Within PBEsol, AlPd2Pt (P4/mmm, #123) (on the lattice of PtPd2In) is found to have a theoretical VBM–CBM gap of 0.0 eV.
Within B3LYP, C4N4O4Si (P2_1/c, #14) is found to have a theoretical VBM–CBM gap of 7.6 eV.
CoNi4 (I4/m, #87) (+1.5% shear strain between [110] and [001]) was studied in HSE06, where its theoretical VBM–CBM gap equals 0.0 eV.
cinnabar CdTe was studied in v2-sregTM, where its theoretical VBM–CBM gap equals 0.6 eV. Measurements on CdTe (F-43m) find a band gap of 1.45 eV (bulk).
C5H9NO3S (P1, #1) (at 3 GPa) was studied in HSE06+D3(BJ), where its theoretical VBM–CBM gap equals 5.5 eV.
Within GW (G₀W₀@PBE), cubic Na3SbSe4 (at 3 GPa) is found to have a theoretical VBM–CBM gap of 1.8 eV.
Within GW (G₀W₀@PBE), cubic BaO3Ti is found to have a theoretical VBM–CBM gap of 3.1 eV. Experimentally, it has a band gap of 3.41 eV (thermal gap from high-temperature equilibrium conductivity (above 600 C), conductivity minimum vs PO2).
GeRu (Pnma, #62) was studied in HSE06, where its theoretical VBM–CBM gap equals 0.0 eV. In the lab, GeRu (B20 cubic, P213) shows a band gap of 0.15 eV (ceramic, electrical resistivity).
Within optB88-vdW, C4H4As8 (P21/c) (at 4 GPa) is found to have a theoretical VBM–CBM gap of 0.0 eV.
AgAu2CuNi4Pb8 (C2/m, #12) was studied in HSE06, where its theoretical VBM–CBM gap equals 0.0 eV.
S4Sn3Te2 (P3m1, #156) (on the lattice of Mo3S4Te2) was studied in HSE06+D3(BJ), where its theoretical VBM–CBM gap equals 0.0 eV.
Within v2-sregTM, Co7W (Fm-3m, #225) (+2% biaxial strain in the (001) plane) is found to have a theoretical VBM–CBM gap of 0.0 eV.
F6NO2Pt (Cmmm, #65) (+1.6% uniaxial strain along [010], other dimensions held) was studied in r2SCAN+D3(BJ), where its theoretical VBM–CBM gap equals 0.0 eV.
Within r2SCAN+rVV10, AgNi7 (Fm-3m, #225) (on the lattice of Cu7Ag) is found to have a theoretical VBM–CBM gap of 0.0 eV.
Within PBEsol, Cd2HgS4Sn (Cmmm, #65) is found to have a theoretical VBM–CBM gap of 0.0 eV.
Within LDA, Hf4PbC2Se (P-6m2) is found to have a theoretical VBM–CBM gap of 0.0 eV.
CdCsLiSe2 (Cm, #8) was studied in M05-2X, where its theoretical VBM–CBM gap equals 5.1 eV.
La2NbO8Ta (P2, #3) was studied in HSE06, where its theoretical VBM–CBM gap equals 5.1 eV.
Ba2UPbO6 (Fm-3m) was studied in PBEsol, where its theoretical VBM–CBM gap equals 1.1 eV.
Bi2CsMg4Sb (P4/mmm, #123) was studied in HSE06, where its theoretical VBM–CBM gap equals 1.3 eV.
CdCl3Na (R-3, #148) was studied in HLE17, where its theoretical VBM–CBM gap equals 5.0 eV.
Within HSE06, Al4GeSnTe2 (I-4, #82) (+1.2% uniaxial strain along [110]) is found to have a theoretical VBM–CBM gap of 1.5 eV.
Within mBJ, LaN2OTa (Fmmm, #69) (-0.75% biaxial strain in the (001) plane) is found to have a theoretical VBM–CBM gap of 1.5 eV. In the lab, unstrained LaN2OTa (perovskite) shows an optical gap of 2.0 eV (powder, from absorption onset wavelength, diffuse reflectance).
Zr2FeIr2CoAl2 (P-4m2) (+1% uniaxial strain along [001]) was studied in HSE06, where its theoretical VBM–CBM gap equals 0.0 eV.
Within vdW-DF2, ZrSeTe (P2/m) is found to have a theoretical VBM–CBM gap of 0.0 eV.
Within RS-DDH, Cd2Si2PAs3 (C2) (P1 order with 67% unlike pairs) is found to have a theoretical VBM–CBM gap of 1.4 eV.
Within HSE06, Co2FeRh (I-4m2, #119) is found to have a theoretical VBM–CBM gap of 0.0 eV.
Cd3Sn2Se2Te3 (C2/m) (-1.5% biaxial strain in the (001) plane) was studied in HSE06, where its theoretical VBM–CBM gap equals 0.0 eV.
Hg2SSeTe6Zn6 (Cm, #8) was studied in evGW0@r2SCAN, where its theoretical VBM–CBM gap equals 1.1 eV.
C5FeO5 (C2/c) (at 1.5 GPa) was studied in M11-L, where its theoretical VBM–CBM gap equals 3.3 eV.
Within HSE06, C6N6Na2Pt (P-31m, #162) is found to have a theoretical VBM–CBM gap of 7.2 eV.
Within MGGAC, Ni4FeGa5 (P4/mmm) is found to have a theoretical VBM–CBM gap of 0.0 eV.